Gd2ZrO5 (Cmcm, No. 63) by rigid-ion Morse (force field) => shear modulus (Hill average) 44.84 GPa, Young's modulus (Hill average) 119.3 GPa, Poisson's ratio (Hill average) 0.331, longitudinal speed of sound in a polycrystal 5.355 km/s, transverse speed of sound in a polycrystal 2.693 km/s, elastic Debye temperature 354.6 K
Pd6Ge2As (P-62m, No. 189) by PET-OMat-S (machine-learned potential) => shear modulus (Hill average) 33.08 GPa, Young's modulus (Hill average) 92.30 GPa, elastic constant C11 201.6 GPa, elastic constant C12 140.1 GPa, elastic constant C13 138.7 GPa, elastic constant C33 140.7 GPa
RbLiCuAs (P21/m, No. 11) by DFT-r2SCAN => shear modulus (Hill average) 11.62 GPa, Young's modulus (Hill average) 30.21 GPa, Poisson's ratio (Hill average) 0.300, longitudinal speed of sound in a polycrystal 3.299 km/s, transverse speed of sound in a polycrystal 1.765 km/s, elastic Debye temperature 198.9 K
Cs4Au2Cu2TeSe2S (P1) by DFT-r2SCAN => shear modulus (Hill average) 5.61 GPa, Young's modulus (Hill average) 14.93 GPa, energy of mixing from Cs2AuCuTeSe and Cs2AuCuSeS in the Cm structure 3.831 meV/atom, Poisson's ratio (Hill average) 0.332, longitudinal speed of sound in a polycrystal 2.143 km/s, transverse speed of sound in a polycrystal 1.075 km/s
Ba2GeO2S2 (P21/m, No. 11) by MACE-MPA-0+D3(BJ) (machine-learned potential) => shear modulus (Hill average) 19.39 GPa, Young's modulus (Hill average) 50.57 GPa, Poisson's ratio (Hill average) 0.304, longitudinal speed of sound in a polycrystal 3.838 km/s, transverse speed of sound in a polycrystal 2.036 km/s, elastic Debye temperature 240.0 K
SrCoNi2 (R-3m, No. 166) by MACE-MPA-0 (machine-learned potential) => shear modulus (Hill average) 35.51 GPa, Young's modulus (Hill average) 91.43 GPa, elastic constant C11 182.2 GPa, elastic constant C12 60.86 GPa, elastic constant C13 15.71 GPa, elastic constant C33 122.0 GPa
Ag3Ga2AlS6 (I-4, No. 82) by PET-OMat-S+D3(BJ) (machine-learned potential) => shear modulus (Hill average) 18.08 GPa, Young's modulus (Hill average) 49.89 GPa, elastic constant C11 89.76 GPa, elastic constant C12 63.32 GPa, elastic constant C13 60.90 GPa, elastic constant C33 75.63 GPa
ordered MoAs0.25P1.75 (P1, No. 1) by PET-OMat-S (machine-learned potential) => shear modulus (Hill average) 104.3 GPa, Young's modulus (Hill average) 258.4 GPa, highest zone-centre vibration of the computed cell 480.5 cm⁻¹, energy of mixing from MoP2 and MoAs2 in the Cmc21 structure 1.511 meV/atom, Poisson's ratio (Hill average) 0.239, longitudinal speed of sound in a polycrystal 7.000 km/s
Cd3Zn2SeTe2S2 (Pm, No. 6) by MACE-MPA-0 (machine-learned potential) => shear modulus (Hill average) 16.47 GPa, Young's modulus (Hill average) 43.91 GPa, highest zone-centre vibration of the computed cell 254.3 cm⁻¹, energy of mixing from Cd3Zn2SeTe4 and Cd3Zn2SeS4 in the R3m structure 26.18 meV/atom, Poisson's ratio (Hill average) 0.333, longitudinal speed of sound in a polycrystal 3.600 km/s
iron antimonate (FeSbO4) (Cmmm, No. 65) by DFT-r2SCAN => shear modulus (Hill average) 99.98 GPa, Young's modulus (Hill average) 257.3 GPa, largest spin moment on one atom 4.103 μB, Poisson's ratio (Hill average) 0.287, longitudinal speed of sound in a polycrystal 7.462 km/s, transverse speed of sound in a polycrystal 4.079 km/s
Ni6TiSiGe3 (P-6m2, No. 187) by MACE-MPA-0 (machine-learned potential) => shear modulus (Hill average) 60.14 GPa, Young's modulus (Hill average) 160.6 GPa, elastic constant C11 245.9 GPa, elastic constant C12 129.8 GPa, elastic constant C13 131.3 GPa, elastic constant C33 197.6 GPa
Mg3Ag3Zn2 (Immm, No. 71) by PET-OMat-S (machine-learned potential) => shear modulus (Hill average) 19.68 GPa, Young's modulus (Hill average) 53.54 GPa, Poisson's ratio (Hill average) 0.360, longitudinal speed of sound in a polycrystal 3.818 km/s, transverse speed of sound in a polycrystal 1.784 km/s, elastic Debye temperature 229.5 K
Ti3IrO (Cmcm, No. 63) by SevenNet-0 (machine-learned potential) (remark: doubtful: it relaxed to a cell whose proportions differ from the given one's by over 8%) => shear modulus (Hill average) 72.87 GPa, Young's modulus (Hill average) 193.4 GPa, Poisson's ratio (Hill average) 0.327, longitudinal speed of sound in a polycrystal 5.769 km/s, transverse speed of sound in a polycrystal 2.923 km/s, elastic Debye temperature 407.7 K
La3NiSn (P63/mmc, No. 194) by MACE-MPA-0 (machine-learned potential) => shear modulus (Hill average) 16.24 GPa, Young's modulus (Hill average) 41.59 GPa, elastic constant C11 49.97 GPa, elastic constant C12 23.81 GPa, elastic constant C13 23.38 GPa, elastic constant C33 43.61 GPa
CrPt12Pd3 (P4/mmm, No. 123) by SevenNet-0 (machine-learned potential) => shear modulus (Hill average) 52.25 GPa, Young's modulus (Hill average) 145.3 GPa, elastic constant C11 254.8 GPa, elastic constant C12 204.5 GPa, elastic constant C13 202.5 GPa, elastic constant C33 255.8 GPa
Co4PdNi (Amm2, No. 38) by EAM (force field) => shear modulus (Hill average) 56.35 GPa, Young's modulus (Hill average) 152.7 GPa, Poisson's ratio (Hill average) 0.354, longitudinal speed of sound in a polycrystal 5.161 km/s, transverse speed of sound in a polycrystal 2.450 km/s, elastic Debye temperature 360.3 K
NaLiMnI3Br (P1, No. 1) by PET-OMat-S (machine-learned potential) => shear modulus (Hill average) 2.32 GPa, Young's modulus (Hill average) 6.26 GPa, highest zone-centre vibration of the computed cell 278.5 cm⁻¹, energy of mixing from NaLiMnI4 and NaLiMnBr4 in the I-4 structure 0.487 meV/atom, Poisson's ratio (Hill average) 0.346, longitudinal speed of sound in a polycrystal 1.760 km/s
W3SeO12 (C2, No. 5) by MACE-MPA-0 (machine-learned potential) => shear modulus (Hill average) 84.45 GPa, Young's modulus (Hill average) 205.6 GPa, highest zone-centre vibration of the computed cell 982.7 cm⁻¹, energy of mixing from SeO3 and WO3 in the P6322 structure -4.583 meV/atom, Poisson's ratio (Hill average) 0.217, longitudinal speed of sound in a polycrystal 5.657 km/s
MnFe4Ni (Amm2, No. 38) by DFT-r2SCAN (remark: doubtful) => shear modulus (Hill average) 83.68 GPa, Young's modulus (Hill average) 213.2 GPa, Poisson's ratio (Hill average) 0.274, longitudinal speed of sound in a polycrystal 5.878 km/s, transverse speed of sound in a polycrystal 3.279 km/s, elastic Debye temperature 475.0 K
La8Bi2AsP3Te2 (C2/m) by PET-OMAD-S (machine-learned potential) => shear modulus (Hill average) 22.44 GPa, Young's modulus (Hill average) 59.96 GPa, highest zone-centre vibration of the computed cell 225.9 cm⁻¹, energy of mixing from La4BiAs2Te and La4BiP2Te in the P2/m structure 0.860 meV/atom, Poisson's ratio (Hill average) 0.336, longitudinal speed of sound in a polycrystal 3.711 km/s
ZrTiNb2Ni4Si8 (I4mm, No. 107) by SevenNet-l3i5 (machine-learned potential) => shear modulus (Hill average) 71.61 GPa, Young's modulus (Hill average) 189.8 GPa, highest zone-centre vibration of the computed cell 423.3 cm⁻¹, energy of mixing from TiNbNi2Si4 and ZrNbNi2Si4 in the P4mm structure 3.799 meV/atom, Poisson's ratio (Hill average) 0.325, longitudinal speed of sound in a polycrystal 6.914 km/s
ordered Ta0.75Nb0.25P (Imm2, No. 44) by PET-OMat-S (machine-learned potential) => shear modulus (Hill average) 124.6 GPa, Young's modulus (Hill average) 308.6 GPa, Poisson's ratio (Hill average) 0.239, longitudinal speed of sound in a polycrystal 6.068 km/s, transverse speed of sound in a polycrystal 3.555 km/s, elastic Debye temperature 465.7 K
Ta2Pt (I4/mcm, No. 140) by PET-OMat-S (machine-learned potential) => shear modulus (Hill average) 96.01 GPa, Young's modulus (Hill average) 252.7 GPa, elastic constant C11 355.2 GPa, elastic constant C12 199.0 GPa, elastic constant C13 110.8 GPa, elastic constant C33 510.5 GPa
Y2ScN3 (Immm, No. 71) by MACE-MPA-0 (machine-learned potential) => shear modulus (Hill average) 132.6 GPa, Young's modulus (Hill average) 316.2 GPa, Poisson's ratio (Hill average) 0.192, longitudinal speed of sound in a polycrystal 8.079 km/s, transverse speed of sound in a polycrystal 4.987 km/s, elastic Debye temperature 683.8 K
ScHI2 (R3m, No. 160) by PET-OMat-S+D3(BJ) (machine-learned potential) => shear modulus (Hill average) 15.61 GPa, Young's modulus (Hill average) 39.82 GPa, Poisson's ratio (Hill average) 0.275
Ag2ZnF5 (Cmcm) by SevenNet-l3i5 (machine-learned potential) => shear modulus (Hill average) 7.25 GPa, Young's modulus (Hill average) 20.50 GPa, Poisson's ratio (Hill average) 0.415, longitudinal speed of sound in a polycrystal 3.231 km/s, transverse speed of sound in a polycrystal 1.233 km/s, elastic Debye temperature 163.9 K
WMo2Cr (P4/mmm, No. 123) by SevenNet-0 (machine-learned potential) => shear modulus (Hill average) 14.24 GPa, Young's modulus (Hill average) 41.90 GPa, elastic constant C11 299.7 GPa, elastic constant C12 218.0 GPa, elastic constant C13 219.4 GPa, elastic constant C33 308.4 GPa
SrLaCuTe3 (P21/m, No. 11) by PET-OMat-S (machine-learned potential) => shear modulus (Hill average) 16.27 GPa, Young's modulus (Hill average) 42.14 GPa, Poisson's ratio (Hill average) 0.295, longitudinal speed of sound in a polycrystal 3.174 km/s, transverse speed of sound in a polycrystal 1.712 km/s, elastic Debye temperature 176.4 K
cubic barium stannate by DFT-HSE06 => shear modulus (Hill average) 102.2 GPa, Young's modulus (Hill average) 252.8 GPa, Poisson's ratio (Hill average) 0.236, longitudinal speed of sound in a polycrystal 6.408 km/s, transverse speed of sound in a polycrystal 3.765 km/s, elastic Debye temperature 515.5 K; vs measured: shear modulus 99.9 GPa (polycrystal, 95% dense, ultrasonic pulse-echo), Young's modulus 244 GPa (ceramic, 298 K, 95% dense), Poisson's ratio 0.221 (polycrystal, 95% dense, ultrasonic pulse-echo), longitudinal speed of sound 6150 m/s (cubic perovskite), transverse speed of sound 3814 m/s (cubic, ceramic, ultrasonic pulse-echo), Debye temperature 522 K (ceramic, from elastic constants, 95% dense, ultrasonic pulse-echo)
ordered Sn0.5Si0.5O2 (P63mc, No. 186) by rigid-ion Morse (force field) => shear modulus (Hill average) 23.58 GPa, Young's modulus (Hill average) 65.47 GPa, highest zone-centre vibration of the computed cell 1031 cm⁻¹, Poisson's ratio (Hill average) 0.388, longitudinal speed of sound in a polycrystal 7.058 km/s, transverse speed of sound in a polycrystal 3.018 km/s
Ag21AlSn2 (Immm, No. 71) by MACE-MPA-0 (machine-learned potential) => shear modulus (Hill average) 20.63 GPa, Young's modulus (Hill average) 56.67 GPa, highest zone-centre vibration of the computed cell 172.2 cm⁻¹, energy of mixing from Ag7Al and Ag7Sn in the Fm-3m structure -3.216 meV/atom, Poisson's ratio (Hill average) 0.373, longitudinal speed of sound in a polycrystal 3.269 km/s
Y3Rh2ZnAu2 (Ama2, No. 40) by PET-OMAD-S (machine-learned potential) => shear modulus (Hill average) 36.09 GPa, Young's modulus (Hill average) 96.86 GPa, highest zone-centre vibration of the computed cell 206.1 cm⁻¹, energy of mixing from Y3Rh2Au3 and Y3Rh2Zn3 in the P-62m structure -15.33 meV/atom, Poisson's ratio (Hill average) 0.342, longitudinal speed of sound in a polycrystal 3.935 km/s